Crystal  Space group  Case  experiment  Method  Remark  Result
B1 Mn1 O3  R-3c  -  -  DFT-PBEsol  -  DOS near E_F (about ±0.2 eV) 0.257 states/eV per atom; degree of spin polarisation around E_F 99.99 %; highest spin magnetic moment among all atomic sites 3.730 μB
Zr5Ta  P-62m  on the lattice of Ti5Ta  -  DFT (LDA)  -  DOS near E_F (about ±0.2 eV) 1.198 states/eV per atom
Hf2CSe MAX phase  -  (0001) biaxial strain, ε = +2.4%  -  SCAN  -  DOS near E_F (about ±0.2 eV) 0.170 states/eV per atom; ΔE vs. the undeformed cell 19.04 meV per atom; average of the two in-plane principal stresses (tension taken as positive) 7.913 GPa
cobalt platinum nickel silicide (CoPt3Ni2Si3)  Imm2  uniaxially strained by +0.5% along [001]  -  hybrid DFT (HSE06)  -  DOS near E_F (about ±0.2 eV) 0.411 states/eV per atom
intermetallic Ni2AgSn  Amm2  -  -  DFT-PBEsol  -  DOS near E_F (about ±0.2 eV) 0.652 states/eV per atom
Ta2W3Ti2  R-3m  -  -  AM05  -  DOS near E_F (about ±0.2 eV) 1.190 states/eV per atom
FePdS2  P-6m2  -1% uniaxial strain along [0001]  -  DFT (LDA)  -  DOS near E_F (about ±0.2 eV) 0.804 states/eV per atom; average Fermi velocity 2.981 10⁵ m/s; highest spin magnetic moment among all atomic sites 0.000 μB; degree of spin polarisation around E_F -22.33 %
Ti5WMn4  P4/mmm  at 12 GPa  -  DFT (r2SCAN)  -  DOS near E_F (about ±0.2 eV) 1.012 states/eV per atom
3R-NbS2  -  at 1 gigapascals  -  GFN1-xTB (tight binding)  doubtful: it relaxed to a cell whose proportions differ from the given one's by over 8%  DOS near E_F (about ±0.2 eV) 1.370 states/eV per atom; average Fermi velocity 1.200 10⁵ m/s
Sb1 Te1 U1  P4/nmm  -  ordered moment = 1.93 μB (tetragonal P4/nmm, single crystal, for U, magnetization)  DFT (LDA)  -  DOS near E_F (about ±0.2 eV) 2.649 states/eV per atom; degree of spin polarisation around E_F 88.67 %; highest spin magnetic moment among all atomic sites 2.231 μB
PtGeO2  P4/nmm  -  -  rev-vdW-DF2  -  DOS near E_F (about ±0.2 eV) 0.640 states/eV per atom
rubidium mercury fluoride (Rb2HgF6)  Fm-3m  uniaxially strained by -0.8% along [001]  -  DFT (r2SCAN)  doubtful: the average over energy may be far from the value at the Fermi level itself, and can even change the other way  DOS near E_F (about ±0.2 eV) 0.958 states/eV per atom
intermetallic PdSn4  Ccce  (001) biaxial strain, ε = +3%  -  OFR2  doubtful  DOS near E_F (about ±0.2 eV) 0.363 states/eV per atom
molybdenum tin carbide (Mo2Sn2C)  P63/mmc  -  -  DFT (r2SCAN)  -  DOS near E_F (about ±0.2 eV) 0.468 states/eV per atom
VNiCoGa  F-43m  -  -  N12  -  DOS near E_F (about ±0.2 eV) 1.210 states/eV per atom; average Fermi velocity 1.577 10⁵ m/s; degree of spin polarisation around E_F -23.19 %; highest spin magnetic moment among all atomic sites 0.404 μB
intermetallic Ag5Au2  C2/m  +2% (100) biaxial strain, out-of-plane dimension fixed  -  DFT-PBEsol  -  DOS near E_F (about ±0.2 eV) 0.272 states/eV per atom; ΔE vs. the undeformed cell 11.08 meV per atom; average of the two in-plane principal stresses (tension taken as positive) 5.057 GPa